CePd5Al2 (I4/mmm): theory against experiment

### Net moment
| source | value | notes |
|---|---|---|
| r²SCAN | 0.104 μB/atom | calculated |
| measured | 0.25 μB | saturation moment per atom, tetragonal ZrNi2Al5-type, single crystal, in a saturating field, 0.3 K, capacitive Faraday magnetometry |

### Band gap
| source | value | notes |
|---|---|---|
| r²SCAN | 0.00 eV | calculated |
| r²SCAN+rVV10 | 0.00 eV | calculated |
| measured | 0 eV | ZrNi2Al5 type, a metal, no gap |